{"compound": "triclinic Sn3Ge3Si6N16", "space_group": "#1", "system": "-2.25% biaxial (010) strain at constant perpendicular cell length", "method": "DFT-r2SCAN", "energy relative to the unstrained cell [meV/atom]": 19.74, "mean in-plane stress, positive in tension [GPa]": -11.42}
{"compound": "orthorhombic NbWMo6", "space_group": "#47", "system": "uniaxial strain ε = +1.2% along [100]", "method": "DFT-PBE", "density of states within about 0.2 eV of the Fermi level [states/eV per atom]": 0.520, "energy relative to the unstrained cell [meV/atom]": 2.517, "uniaxial stress, positive in tension [GPa]": 4.416}
{"compound": "orthorhombic AlB3N4", "space_group": "#25", "system": "at a pressure of 1.5 GPa", "method": "PBE+D3(BJ)", "remark": "without LO-TO splitting", "top optical phonon [cm⁻¹]": 1538}
{"compound": "rhombohedral Ni2STe", "space_group": "#160", "system": "-2.4% (0001) biaxial strain", "method": "PBE+D3(BJ)", "lattice constant a [Å]": 3.490, "lattice constant c [Å]": 18.58, "density [g/cm³]": 7.042, "mean distance to the nearest neighbour [Å]": 2.300, "shortest distance from Ni to its first shell of neighbours [Å]": 2.148, "longest distance from Ni to its first shell of neighbours [Å]": 2.459}
{"compound": "ferroelectric LiNbO3", "space_group": "#161", "method": "HSE06@PBE", "theoretical band gap [eV]": 5.5, "experiment": "band gap = 4.0 eV (approximate)"}
{"compound": "hexagonal ScPbPI2", "space_group": "#187", "method": "DFT (LDA)", "energy of formation [eV per atom]": -0.6}
{"compound": "tetragonal Ti2NbW3Al10", "space_group": "#99", "system": "+1.5% (110) biaxial strain", "method": "PET-OMAD-S (machine-learned potential)", "volume [Å³ per atom]": 16}
{"compound": "4H-SnS2", "method": "DFT (LDA)", "energy relative to the I-42d structure [meV/atom]": -117.7}
{"compound": "MgGeO3", "space_group": "I4/mcm", "method": "rigid-ion Morse (force field)", "volume [Å³ per atom]": 10, "experiment": "MgGeO3 (C2/c): volume = 10.88 Å³/atom (293 K, diffraction)"}
{"compound": "rhombohedral Zr5C2N3", "space_group": "#166", "method": "MACE-MPA-0 (machine-learned potential)", "remark": "without LO-TO splitting", "top optical phonon [cm⁻¹]": 543}
{"compound": "SrAl2ZrO6", "space_group": "P4/mmm", "system": "at 8 GPa", "method": "HSE06@PBE", "theoretical smallest direct gap [eV]": 4.349}
{"compound": "rhombohedral Sb2S3", "space_group": "#166", "system": "+2.4% (0001) biaxial strain", "method": "PET-OMat-S+D3(BJ) (machine-learned potential)", "lowest optical phonon at the zone centre (negative if imaginary) [cm⁻¹]": 51.20}
{"compound": "cubic Mg2AlTaO6", "space_group": "#225", "method": "AM05", "energy of formation [eV per atom]": -2.5}
{"compound": "tetragonal Cu2PbGeS4", "space_group": "#82", "system": "-2.4% (001) biaxial strain", "method": "WC", "hole mass (harmonic mean over directions) [m_e]": 0.815}
{"compound": "orthorhombic NaTaO3", "space_group": "#62", "system": "at a pressure of 8 GPa", "method": "DFT (LDA)", "volume [Å³ per atom]": 11, "experiment": "NaTaO3 (Pnma) at ambient pressure: volume = 11.74 Å³/atom (diffraction)"}
{"compound": "hexagonal Cr3Co3Bi2", "space_group": "#187", "method": "MACE-MPA-0 (machine-learned potential)", "volume [Å³ per atom]": 15}
{"compound": "hcp Lu", "method": "CHGNet 0.3.0 (machine-learned potential)", "volume [Å³ per atom]": 30, "experiment": "volume = 29.50 Å³/atom (diffraction)"}
{"compound": "rhombohedral NbNi", "space_group": "#166", "method": "PET-OMat-S (machine-learned potential)", "energy of formation [eV per atom]": 0.1, "experiment": "NbNi (phase not stated): formation enthalpy = -45.2 kJ/mol"}
{"compound": "rhombohedral Sc2InAlO6", "space_group": "#146", "system": "+2% biaxial (0001) strain at constant perpendicular cell length", "method": "DFT-HSE06", "theoretical band gap [eV]": 5.3}
{"compound": "rhombohedral Li8HfO6", "space_group": "#148", "system": "+3.6% (0001) biaxial strain", "method": "PET-OMAD-S (machine-learned potential)", "energy relative to the unstrained cell [meV/atom]": 12.99, "mean in-plane stress, positive in tension [GPa]": 6.239}
{"compound": "InGa2Al3As6", "space_group": "Cm", "method": "DFT-PBEsol", "volume [Å³ per atom]": 24}
{"compound": "monoclinic Al6AsP2Sb3", "space_group": "#8", "system": "uniaxial strain ε = +0.8% along [001]", "method": "DFT-PBE", "hole mass (harmonic mean over directions) [m_e]": 0.210, "energy relative to the unstrained cell [meV/atom]": 0.511, "uniaxial stress, positive in tension [GPa]": 0.774}
{"compound": "orthorhombic CsLuTi2O6", "space_group": "#38", "system": "at a pressure of 6 GPa", "method": "mBJ", "mean electron mass [electron masses]": 1.73}
{"compound": "monoclinic PdPt3O3Te", "space_group": "#6", "method": "DFT-PBEsol", "lowest optical phonon at the zone centre (negative if imaginary) [cm⁻¹]": 34.79}